| compound | symmetry | theory | result | observed |
|---|---|---|---|---|
| YAu₂Sb (yttrium gold antimonide) | I4/mmm, #139 | r2SCAN meta-GGA | bare Drude plasma energy 6.04 eV; lowest bare plasma energy over all polarisations 5.51 eV; lowest plasmon frequency 13.38 eV; plasmonic FOM (−Re ε/Im ε) at 633 nm 0.33; percentage of solar radiation absorbed by an opaque slab 37 %; luminous transmittance T_lum for a 10 nm thin film 23 % | - |
| Ba₂CoPtN (barium cobalt platinum nitride) | P4/mmm, #123 | r2SCAN meta-GGA | mean Bader charge on barium atoms 1.28 e; mean Bader charge on cobalt atoms 0.26 e; mean Bader charge on platinum atoms -1.31 e; mean Bader charge on nitrogen atoms -1.51 e | - |
| Ag₃Cd₂PuO₆ (silver cadmium plutonium oxide) | C2/m, #12 | r²SCAN+U | enthalpy of formation -1.4 eV atom⁻¹ | - |
| Al₃CuRhCoHf₃ | P-6, #174 | r2SCAN meta-GGA | elastic stiffness C11 261 GPa; elastic stiffness C12 87.2 GPa; elastic stiffness C13 122 GPa; elastic stiffness C33 204 GPa; elastic stiffness C44 116 GPa | - |
| PbAc2Br2 | R-3m | r²SCAN+rVV10 | VB1–VB2 splitting 0.00 eV | - |
| Tl2CrHf2S6 | C2/m | r2SCAN meta-GGA | mean Bader atomic volume of thallium 30.3 Å3; mean Bader atomic volume of chromium 11.3 Å3; mean Bader atomic volume of hafnium 12.2 Å3; mean Bader atomic volume of sulfur 27.5 Å3 | - |
| MgInGa₆ intermetallic | Pmm2, #25 | r2SCAN meta-GGA | reflectivity at 450 nm 81 %; reflectivity at 550 nm 81 %; reflectivity at 633 nm 81 %; reflectivity at 650 nm 81 % | - |
| Na₂CrV₂Se₆ (sodium chromium vanadium selenide) | C2/m, #12 | r2SCAN meta-GGA | J_s 0.29 T; spin polarization at E_F 95 % | - |
| Sr₄RhAu intermetallic | P4/mmm, #123 | r2SCAN meta-GGA | spectral width of the indefinite-permittivity range 0.00 eV; average imaginary part of the interband relative permittivity (800–2500 nm) 29 | - |
| Ac₂FeSnO₆ (actinium iron tin oxide) | P2₁/c, #14 | r²SCAN+U shifted to the HSE06 gap | refractive index extrapolated to infinite wavelength 2.07; high-frequency relative permittivity 4.29; real refractive index (589 nm) 2.12; long-wavelength birefringence 0.008; Δn(589 nm) 0.008; Abbe no. 33 | - |
| NdPtGe₂ (neodymium platinum germanide) | Immm, #71 | r2SCAN meta-GGA | real part ε_1 of the complex permittivity for 633 nm light 5.1; imaginary part of the relative permittivity at 633 nm 18 | - |
| InSbS | C2/m, #12 | HSE06 hybrid DFT | computed E_gap 1.4 eV | - |
| TbAg₂Si₂ (terbium silver silicide) | I4/mmm, #139 | r2SCAN meta-GGA | mean atomic volume 18 A^3/atom | volume = 18.29 Å³/atom (diffraction) |
| Na₂PbHfTe₄ (sodium lead hafnium telluride) | P2/m, #10 | r²SCAN+rVV10 | computed smallest direct gap including spin–orbit coupling (SOC) 0.47 eV | - |
| CaMg₆MnO₈ (calcium magnesium manganese oxide) | P4/mmm, #123 | r²SCAN+U | VB1–VB2 splitting in the spin channel of the VBM 0.17 eV | - |
| KSn2Cl5 | I4/mcm | r²SCAN+rVV10 | electron effective mass for density of states calculations 1.3 m_0; effective density of states at the conduction band edge at 300 K 3.8e+19 cm⁻³; splitting between the lowest and second-lowest conduction bands 0.26 eV; effective mass of a hole (m*_h) 1.5 m_0; hole DOS effective mass 4.1 m_0; 300 K effective density of valence-band states N_V 2.1e+20 cm⁻³ | - |